With DFT (PBE), we obtain for rhombohedral Al3CrO6 [R32, no. 155] a magnetic moment of 0.00 Bohr magnetons per atom. With r2SCAN meta-GGA, we obtain for orthorhombic AcGe [Cmcm, no. 63] a ΔHf of -0.82 eV atom⁻¹. With vdW-DF-cx, we obtain for orthorhombic MgCl2 [Cmce, no. 64] a calculated bandgap of 5.62 eV. In the lab, MgCl2 (R-3m) shows a band gap of 7.5 eV (estimated from Cl K X-ray emission and absorption spectra). With r2SCAN+U, we obtain for triclinic Fe7O9F3 [P1, no. 1] a highest magnetic moment on any atom of 3.92 Bohr magnetons, a saturation magnetization of 0.28 T and an E(lowest non-FM order) − E(FM) of -241.4 meV per magnetic atom. Calculations on cubic ordered CsHf0.5Zr0.5Te3 [Fm-3m, no. 225] with r2SCAN meta-GGA yield a bulk modulus of 43 GPa. With r2SCAN meta-GGA, we obtain for triclinic Li2Y2Co15 [P1, no. 1] a volumetric mass density of 7.37 g/cm3, an energy relative to competing phases of 51 meV per atom, a cohesive energy per atom of 4.35 eV atom⁻¹ and a DOS at the Fermi level of 0.55 per eV per atom. Calculations on monoclinic As3POS5 [Cm, no. 8] with r2SCAN meta-GGA yield a magnetic moment of 0.00 Bohr magnetons per atom. With r2SCAN meta-GGA, we obtain for tetragonal Li5OCl3 [P4/mmm, no. 123] a ΔHf of -2.03 eV atom⁻¹. With r2SCAN meta-GGA, we obtain for LuAgAl [P-62m] a volume per atom of 20.2 Å^3/atom. With DFT-LDA, we obtain for Rb2KGaF6 [Fm-3m] a volume per atom of 15.8 Å^3/atom. With r2SCAN meta-GGA, we obtain for monoclinic ordered FeGe0.5Si0.5 [P21, no. 4] a ΔHf of -0.05 eV atom⁻¹. With r2SCAN meta-GGA, we obtain for monoclinic Lu5Re2O12 [C2/m, no. 12] a highest magnetic moment on any atom of 0.23 Bohr magnetons, a saturation magnetization of 0.00 T and an E(lowest non-FM order) − E(FM) of -3 meV per magnetic atom. Calculations on tetragonal KBr·2H2O [I-42d, no. 122] with DD-r2SCANH with spin-orbit coupling yield a minimum direct energy gap less the fundamental gap with the dielectric-dependent hybrid DD-r²SCANH of 0.00 eV. With r2SCAN meta-GGA, we obtain for tetragonal TaW4Ge4 [I4/m, no. 87] a volume per atom of 16.8 Å^3/atom. Calculations on CsI [Fm-3m] with HSE06 hybrid DFT yield a calculated bandgap of 4.89 eV. Measurements on CsI (Pm-3m) find a band gap of 6.4 eV. With r2SCAN+U+rVV10, we obtain for orthorhombic MoCl3 [Fddd, no. 70] a magnetic moment of 0.00 Bohr magnetons per atom. Calculations on wolframite-type GaNbO4 with PBEsol, at 300 K with vibrations yield a vibrationally corrected PBEsol equilibrium volume at room temperature of 10.69 Å^3/atom. In the lab, GaNbO4 (C2) shows a volume of 12.59 Å³/atom (diffraction). With r2SCAN0, we obtain for seifertite (SiO2) [Pbcn] a calculated min. direct gap of 9.70 eV and a volumetric mass density of 4.44 g/cm3. When it is measured, the density is 4.3 g/cm³ (seifertite). When SiO2 (P42/mnm) is measured, the optical gap is 8.75 eV (single crystal, 290 K, optical absorption threshold). With r2SCAN+rVV10, we obtain for rhombohedral HfFeRu4Ge2 [R-3m, no. 166] a volumetric mass density of 11.62 g/cm3, an energy relative to competing phases of 14 meV per atom, a cohesive energy per atom of 6.28 eV atom⁻¹ and a DOS at the Fermi level of 0.24 per eV per atom. With DFT (PBE), we obtain for tetragonal Zr3Zn2 [P42/mnm, no. 136] a bulk modulus of 99 GPa. Calculations on orthorhombic Ba2BiCuSe4 [Cmc21, no. 36] with r2SCAN+rVV10 yield a volumetric mass density of 6.15 g/cm3 and a cohesive energy per atom of 4.10 eV atom⁻¹. With r2SCAN meta-GGA, we obtain for LaGdCuO4 [Cmcm] a highest magnetic moment on any atom of 6.85 Bohr magnetons, a saturation magnetization of 0.00 T and an E(lowest non-FM order) − E(FM) of -50 meV per magnetic atom. Calculations on triclinic ScZr2Br2Cl5 [P1, no. 1] with HSE06 hybrid DFT yield a calculated min. direct gap of 0.73 eV. Calculations on hexagonal RbCdSb [P-6m2, no. 187] with HSEsol yield a volume per atom of 36.6 Å^3/atom. With r2SCAN+D3, we obtain for monoclinic SbAsO4 [P21/m, no. 11] a ΔHf of -1.39 eV atom⁻¹. Calculations on Cu2Fe3PdO8 [R-3m] with r2SCAN meta-GGA yield a volumetric mass density of 5.86 g/cm3, an energy relative to competing phases of 99 meV per atom, a cohesive energy per atom of 4.59 eV atom⁻¹ and a DOS at the Fermi level of 0.22 per eV per atom. With r2SCAN+rVV10, we obtain for monoclinic Au2SiS4 [C2/m, no. 12] an energy relative to competing phases of 53 meV per atom. With HSEsol, we obtain for tetragonal CsCd4P3 [P4/mmm, no. 123] a calculated bandgap of 1.10 eV. With r2SCAN meta-GGA, we obtain for monoclinic NiFeS4 [P21/c, no. 14] a highest magnetic moment on any atom of 1.23 Bohr magnetons, a saturation magnetization of 0.00 T and an E(lowest non-FM order) − E(FM) of -60 meV per magnetic atom. With r2SCAN+U, we obtain for monoclinic Ni3O2(BO3) [P2/m, no. 10] (remark: the magnetic order is undecided) a magnetic moment of 0.56 Bohr magnetons per atom. With r2SCAN meta-GGA, we obtain for Ca2SiS4 [Ama2] a volume per atom of 22.7 Å^3/atom. With r2SCAN+rVV10, we obtain for CsNaS3 [Cmc21] a volume per atom of 30.7 Å^3/atom.